{"compound": "Cu2ZnSnSe4", "space_group": "I-42m, #121", "system": "Pd_Sn, 1 of 4 replaced", "method": "r2SCAN+D3(BJ)-ATM", "remark": "doubtful: it includes the strain energy of another functional's geometry", "energy of substitution [eV]": 1.43}
{"compound": "RbSnCl3", "space_group": "Amm2", "method": "HISS", "computed minimum direct energy gap [eV]": 1.392, "directional harmonic mean hole mass ⟨1/mh*⟩⁻¹ [m_e]": 0.113}
{"compound": "Sr6NbO8", "space_group": "Fm-3m, #225", "method": "HSE06", "near-Fermi-level density of states (DOS, window half-width ≈ 0.4 eV) [states/eV per atom]": 0.398}
{"compound": "NbNi3 (001) surface", "space_group": "Pmmn, #59", "system": "film 13.5 angstroms in thickness", "method": "mTASK", "remark": "doubtful: the run may have ended in a false, metastable or unconverged electronic or spin state", "near-Fermi-level density of states (DOS, window half-width ≈ 0.2 eV) [states/eV per atom]": 0.586}
{"compound": "Nb4Sn3", "space_group": "I4/mmm, #139", "system": "neutral V_Nb (10-fold site), supercell of 35 atoms", "method": "EV93", "near-Fermi-level density of states (DOS, window half-width ≈ 0.4 eV) [states/eV per atom]": 0.594}
{"compound": "Cs2PbCl2At2", "space_group": "I4/mmm, #139", "system": "neutral H_i, vs. pure elements, 35 atoms/cell", "method": "PBEsol", "E_form [eV]": 2.07}
{"compound": "Cr3Pt5", "space_group": "Cmmm", "method": "PBEsol+SOC", "near-Fermi-level density of states (DOS, window half-width ≈ 0.4 eV) [states/eV per atom]": 1.149, "maximum site-projected spin moment [μ_B]": 2.811, "maximum absolute local orbital moment [μ_B]": 0.122}
{"compound": "Ti2Pt2InSb", "space_group": "I-42d, #122", "method": "PET-OMat-S+D3(BJ) (machine-learned potential)", "atomic volume [Å^3/atom]": 19.5}
{"compound": "ZrPd2Cu (100) surface", "space_group": "Pmmn, #59", "system": "film 6.8 angstroms in thickness", "method": "HSE06", "remark": "doubtful: it includes the strain energy of another functional's geometry", "surface energy σ [J/m^2]": 1.57}
{"compound": "KZn2BO3Br2", "space_group": "R32, #155", "system": "Cd_Zn, 1 of 14 replaced", "experiment": "undoped KZn2BO3Br2 (R32): optical gap 6.01 eV (UV absorption edge)", "method": "HSE06", "computed maximum gap around the Fermi energy [eV]": 5.045, "computed energy gap between occupied and unoccupied states [eV]": 5.045}
{"compound": "PdCuSn", "space_group": "I4/mmm", "system": "(001) surface, 20.3 Å film", "method": "PET-MAD-S 1.6 (machine-learned potential)", "surface energy σ [J/m^2]": 0.82}
{"compound": "YIn2SnSe4", "space_group": "P2/m, #10", "system": "Sb_Sn, 1 of 4 replaced", "method": "HSE06", "remark": "doubtful: it includes the strain energy of another functional's geometry", "energy of substitution [eV]": 0.22}